When Fe1 Mn1 Ni1 in Cm, no. 8 is calculated with MEAM (force field), the volume is 12 Å3/atom.
When bct Sn in I4/mmm is calculated with PBEsol, the volume is 26 Å3/atom. When it is measured, the volume is 29.51 Å³/atom (diffraction).
When Al1 B2 N4 Y1 in P3m1, no. 156 is calculated with PET-OMat-S (machine-learned potential), the volume is 10 Å3/atom.
When diantimony tritelluride in R-3m, no. 166 is calculated with r2SCAN+D4, the volume is 33 Å3/atom. When it is measured, the volume is 31.24 Å³/atom (diffraction).
We ran GFN1-xTB (tight binding) on Al3 As1 P2 in P-3m1, no. 164 (+1% biaxial strain in the (0001) plane) and found that its volume is 17 Å3/atom.
We ran BLYP on AlB2-type chromium diboride (remark: not the ground state; doubtful) and found that its volume is 8 Å3/atom. Experiment gives CrB2 (P6/mmm) a volume of 7.82 Å³/atom (diffraction).
When ordered Hg0.5Zn0.5O in P3m1, no. 156 is calculated with PBEsol, the volume is 14 Å3/atom.
When Ag1 Br6 In1 Rb2 in Fm-3m, no. 225 (+2.4% biaxial strain in the (001) plane) is calculated with PET-OMat-S (machine-learned potential), the volume is 35 Å3/atom.
When Mo2 S2 Sb1 in P2_1/m, no. 11 (-3% uniaxial strain along [001]) is calculated with PET-OMAD-S (machine-learned potential), the volume is 18 Å3/atom. In experiments on unstrained Mo2 S2 Sb1 (P21/m), the volume is 18.68 Å³/atom (diffraction).
We ran PET-OMat-S (machine-learned potential) on S4 Sn1 W1 in Imma, no. 74 (-0.5% uniaxial strain along [010]) and found that its volume is 24 Å3/atom.
When hafnium(IV) silicate in P-42_1m, no. 113 is calculated with MACE-MPA-0 (machine-learned potential), the volume is 10 Å3/atom. In the lab, HfSiO4 (I41/amd) shows a volume of 10.73 Å³/atom (diffraction).
We ran PBE+D3(BJ) on B5 Ga1 N5 P1 in P3m1, no. 156 and found that its volume is 9 Å3/atom.
We ran PBEsol on ordered NiSi0.25Ge0.75 in Pm, no. 6 (-1.6% biaxial strain in the (100) plane) and found that its volume is 13 Å3/atom.
We ran SevenNet-l3i5 (machine-learned potential) on Ge4 Nb1 Pb1 Si2 in Pm, no. 6 and found that its volume is 22 Å3/atom.
When S8 Se2 Sn3 V2 in P3m1, no. 156 is calculated with PBE+D3(BJ), the volume is 21 Å3/atom.
When Se2 Ta1 Te2 Y1 in P-6m2, no. 187 is calculated with PBE+D3(BJ), the volume is 26 Å3/atom.
When Bi2RuTiO6 in P4/mmm is calculated with PBEsol, the volume is 12 Å3/atom.
We ran PBE on Ag2 Ge1 H8 Zn1 in P3m1, no. 156 and found that its volume is 15 Å3/atom.
We ran PET-MAD-S 1.6+D3(BJ) (machine-learned potential) on Al2SeS in P-6m2 and found that its volume is 23 Å3/atom.
When C4 Hf1 Nb2 V1 in R3m, no. 160 is calculated with r²SCAN, the volume is 11 Å3/atom.
When cesium hexachlorobismuthate(III) in Fm-3m, no. 225 is calculated with PBE, the volume is 43 Å3/atom. Experiment gives Cs3BiCl6 (C2/c) a volume of 36.04 Å³/atom (diffraction).
When rock-salt scandium monoarsenide in Fm-3m, no. 225 is calculated with PBE, the volume is 21 Å3/atom. As measured, it has a volume of 20.39 Å³/atom (diffraction).
We ran r2SCAN+rVV10 on Sn3CdO4 in P4mm and found that its volume is 17 Å3/atom.
When In4C2Sn in R3m (+4.5% biaxial strain in the (0001) plane) is calculated with rev-vdW-DF2, the volume is 23 Å3/atom.